First-principles data

crystal, symmetry, case, functional, remark, maximum zone-center phonon frequency (no LO-TO splitting) [cm^-1], experiment
wurtzite HgS, P63mc, on the lattice of CdS, CHGNet 0.3.0+D3(BJ) (machine-learned potential), without LO-TO splitting, 293, unstrained HgS (P3121): highest zone-centre phonon = 342 cm⁻¹ (Raman and infrared spectroscopy)